Simulation summary

Task: estimate the LDA result for cubic CdUCa2O6 [#225].
Answer: computed lowest direct bandgap 1.747 eV

Task: estimate the PBEsol result for tetragonal HfSrO3 [#99].
Answer: computed lowest direct bandgap 3.978 eV
Experiment gives HfSrO3 (Pnma) a band gap of 6.1 eV (film, spectroscopic ellipsometry).